revPBE run on beta-Li3PO4, substitutional tin impurity at the phosphorus site, 1 in every 4 substituted finished: calculated largest eigenvalue gap in the neighborhood of the Fermi level = 4.385 eV, calculated highest occupied to lowest unoccupied eigenvalue gap = 0.000 eV [measured: undoped Li3PO4 (Pnma): optical gap = 8.16 eV (single crystal, 293 K, optical absorption edge at K = 100 cm-1)]
PBE+U run on zircon VGdO4 finished: magnetic moment = 1.17 Bohr magnetons per atom
DFT (PBEsol) run on CdScMgSr, slab cut parallel to the (110) plane, ~8 Å thick, outermost Sr replaced by Ba finished: DOS within ~0.2 eV of E_F = 1.006 states/eV per atom
DFT-LDA run on cubic In4AsN3 in P-43m, substitutional tin impurity at the nitrogen site, 1 in every 12 substituted (remark: doubtful: it includes the strain energy of another functional's geometry) finished: substitutional energy = 1.06 eV
DFT (PBEsol) run on fcc Co, (111) slab, film thickness 16.1 Å finished: γ_surf = 2.48 J m⁻² [measured: Co (Fm-3m): mean surface energy = 1.95 J/m² (solid at melting point)]
r2SCAN meta-GGA run on chalcopyrite AgInSe2 in I-42d, (110) surface, 4.3 Å film finished: ionisation energy = 6.13 eV
r2SCAN meta-GGA run on Cd2SeTe in P3m1, (11-20) surface, 9.1 Å film finished: ionisation energy = 5.85 eV
LAK run on rhombohedral NbVC2 in R-3m, neutral vanadium-on-niobium antisite defect, 28-atom host supercell, chemical potentials taken from the elemental phases (remark: doubtful: it includes the strain energy of another functional's geometry) finished: energy of formation = -0.13 eV
PBE+D3(BJ) run on monoclinic Mo2WS2Se4 in Cm, ultrathin sheet, number of layers: 1 finished: formation energy from the elements = -0.65 eV atom⁻¹
DFT (PBEsol) run on tetragonal RuO2 in P4_2/mnm, neutral oxygen-site vacancy, periodic cell with 24 atoms finished: DOS within ~0.4 eV of E_F = 0.697 states/eV per atom
DFT (PBE) run on MoRuSi2 in Pmm2 (remark: doubtful: it includes the strain energy of another functional's geometry) finished: ΔH_mix relative to RuSi (P-6m2) and MoSi (P-6m2) = -37.85 meV per atom
DFT (PBEsol) run on orthorhombic ordered Ge0.25Si0.75 in Pmn2_1, (100) slab, 5.8 Å slab, dangling bonds saturated with H finished: ionisation energy = 4.74 eV
DFT (PBE) run on ZrCuSiAs in P4/nmm finished: formation energy from the elements = -0.62 eV atom⁻¹
SevenNet-0 (machine-learned potential) run on monoclinic Pd3CoGe2Si2 in Pm finished: G_VRH = 20.10 GPa, Hill-averaged Young's modulus = 57.29 GPa, maximum phonon frequency at Γ (simulation cell) = 354.4 cm^-1
LAK run on monoclinic MoNbTa2Ti4C8 in Pm finished: calculated electronic band gap = 0.00 eV
r2SCAN meta-GGA run on tetragonal AlSc2N3 in I4/mmm finished: G_VRH = 170.3 GPa, Hill-averaged Young's modulus = 405.6 GPa, elastic stiffness coefficient c11 = 455.1 GPa, elastic stiffness coefficient c12 = 56.77 GPa, elastic stiffness coefficient c13 = 134.8 GPa, elastic stiffness coefficient c33 = 407.8 GPa
DFT (PBE) run on VGeO4 in Cmmm, (010) surface, 9.7 Å film finished: γ_surf = 0.39 J m⁻²
revPBE run on orthorhombic ordered PdGe0.5Si0.5 in Pmn2_1, (100) slab, film thickness 3.5 Å (remark: doubtful: it includes the strain energy of another functional's geometry) finished: γ_surf = 1.02 J m⁻²
DFT (PBEsol) run on Zn2SeTe in R3m, neutral Te-on-Se antisite, under +0.5% of biaxial strain in the (0001) plane ({111} on the underlying cubic axes), 28-atom cell, from the pure elements finished: energy of formation = 0.43 eV
revTPSS run on Ni2GaAl in P4/mmm finished: DOS within ~0.4 eV of E_F = 0.447 states/eV per atom
PBE+D4 run on 2H-InAs finished: calculated electronic band gap = 0.00 eV [measured: InAs (wurtzite, P63mc): band gap = 0.48 eV (nanostructure, 10 K, polarized photocurrent spectroscopy)]
DFT (PBE) run on trigonal ordered Sc0.5Al0.5N in P3m1, substitutional silicon impurity at the aluminum site, 16.7% Si-doped finished: lattice parameter a = 3.299 Å, cell parameter along the c axis = 5.321 Å, ⟨d⟩ from the doped site to its 4 NNs = 1.824 Å, volume change per atom = -0.353 %
DFT (PBEsol) run on HfNi2Si2 in I4/mmm, neutral Hf vacancy, 25-atom cell, from the pure elements finished: energy of formation = 4.09 eV
DFT (PBEsol) run on monoclinic ordered ZnSe0.5S0.25Te0.25 in Pm finished: formation energy from the elements = -0.60 eV atom⁻¹
DFT (PBEsol) run on Si3N4, slab cut parallel to the (0001) plane, ~7 Å thick, outermost N replaced by P finished: average nearest-neighbor distance ⟨d_NN⟩ = 1.713 Å, thickness between the outermost atoms = 8.106 Å, shortest interatomic distance between a substituted site and the remainder of the film = 2.255 Å
PBE+D4 run on monoclinic BiSb3Te6 in Cm, ultrathin sheet, number of layers: 2 finished: calculated electronic band gap = 0.43 eV [measured: bulk BiSb3Te6 (alloy, R-3m): band gap = 0.17 eV (FTIR absorption edge)]
DFT-LDA run on In2AlPAs2 in Cm finished: longitudinal wave velocity of the polycrystalline aggregate = 4.848 km/s, transverse sound velocity v_t of the polycrystalline aggregate = 2.645 km/s, Θ_D (elastic) = 302.2 K
DFT (PBEsol) run on InLiO in P4/mmm, F substituting for O, 1 in 8 finished: lattice parameter a = 2.964 Å, cell parameter along the c axis = 4.560 Å, ⟨d⟩ from the doped site to its 6 NNs = 2.265 Å, volume change per atom = 1.345 %
LAK run on orthorhombic NiPtCoFe in Pmmm, substitutional aluminum impurity at the nickel site, 25% Al-doped finished: DOS within ~0.4 eV of E_F = 0.378 states/eV per atom, electron spin polarization in an energy window around E_F = -43.75 %, net μ_spin per cell = 23.23 Bohr magnetons, maximum spin magnetic moment on a single atom = 3.207 Bohr magnetons
WC run on rhombohedral ordered Si0.5Ge0.5 in R-3m, (0001) slab, 6.4 Å slab, dangling bonds saturated with H finished: calculated direct band gap = 1.505 eV
r2SCAN meta-GGA run on AlB2-type YB2 finished: DOS within ~0.4 eV of E_F = 0.284 states/eV per atom
MACE-MPA-0 (machine-learned potential) run on cubic Co2BeSi in Fm-3m finished: volume per atom = 9.6 Å3/atom